DFT results

monoclinic CsTlIn2Cl4 (space group P2/m) was studied in r2SCAN+rVV10, where its ΔE_f equals -1.31 eV/atom. Measurements on CuAsS (Pnma) find a formation enthalpy of -0.222 eV per atom (at 298 K, by electromotive force measurements). Within PET-OMat-S (machine-learned potential), trigonal CuAsS (space group P-3m1) is found to have a ΔE_f of -0.10 eV/atom.